Calculated properties

[DFT-r2SCAN] Sn₆SiC₅ (No. 8): density = 5.943 g/cm³, mean distance to the nearest neighbour = 2.006 Å, lattice constant a = 14.48 Å, lattice constant b = 3.264 Å, lattice constant c = 10.48 Å, β of the conventional cell = 115.4 °
[DFT-r2SCAN] ZrMoCN (No. 156), -3% uniaxial strain parallel to [0001]: volume = 12 Å³/atom
[DFT (LDA)] Ti4GeSi7 (C2), +3% uniaxial strain along [001], other dimensions held (remark: doubtful: the average over energy may be far from the value at the Fermi level itself, and can even change the other way): density of states within about 0.4 eV of the Fermi level = 0.370 states/eV per atom
[HSE06+D4] Li₂S (No. 194): theoretical smallest direct gap = 4.628 eV
[DFT-PBEsol] CsAuSe (No. 63), +1.5% biaxial strain parallel to (001): lattice constant a = 7.246 Å, lattice constant b = 8.743 Å, lattice constant c = 6.825 Å, density = 6.281 g/cm³, mean distance to the nearest neighbour = 2.819 Å, shortest distance from Se to its first shell of neighbours = 2.423 Å [lab value: CsAuSe (Cmcm): a = 7.165, b = 8.625, c = 6.862 Å (diffraction, on the paper's own axes)]
[PET-OMAD-S (machine-learned potential)] TaVN₂ (No. 44), -4.5% strain along the [010] axis, no transverse cell relaxation: energy relative to the unstrained cell = 49.45 meV/atom, uniaxial stress, positive in tension = -38.61 GPa
[DFT-PBEsol] SnSeN₂S (No. 119), +2% strain along the [110] axis, no transverse cell relaxation: energy relative to the unstrained cell = 2.883 meV/atom, uniaxial stress, positive in tension = 3.174 GPa
[DFT-PBE] wurtzite CdS (No. 186): electron effective mass = 0.12 m_e [lab value: electron mass 0.2 m_e (0 K)]
[PET-MAD-S 1.6 (machine-learned potential)] InAlPSb (No. 25): volume = 27 Å³/atom
[DFT-PBEsol] delafossite CuInO₂, -3% biaxial strain in (0001), no Poisson relaxation (remark: without LO-TO splitting): highest zone-center phonon = 702 cm-1 [lab value: unstrained CuInO2 (3-layer polytype, R-3m): highest zone-centre phonon 678 cm⁻¹ (powder, Raman)]
[rev-vdW-DF2] ScGe₂SbSe₅ (No. 156), -2.25% biaxial strain parallel to (0001): energy relative to the unstrained cell = 8.383 meV/atom, mean in-plane stress, positive in tension = -2.499 GPa
[PET-OMAD-S+D3(BJ) (machine-learned potential)] Al2AsSb (P3m1), +2% uniaxial strain along [1-100]: energy relative to the unstrained cell = 2.534 meV/atom, uniaxial stress, positive in tension = 1.617 GPa
[DFT-PBE] Nb₂Cu₃Ag (No. 166): formation energy = 0.3 eV/atom
[DFT-HSE06] Sc3Al2InN6 (Pmm2): theoretical smallest direct gap = 2.159 eV
[rev-vdW-DF2] GeBi₂Sb₂Te₇ (No. 156) (remark: doubtful: the gap is so narrow that the bands may be inverted): electron effective mass = 0.11 m_e
[GFN1-xTB (tight binding)] Co₂PtNiSi₄ (No. 6), -2.4% uniaxial strain parallel to [010] (remark: doubtful: it relaxed to a cell whose proportions differ from the given one's by over 8%): energy relative to the unstrained cell = 1.688 meV/atom, uniaxial stress, positive in tension = -1.757 GPa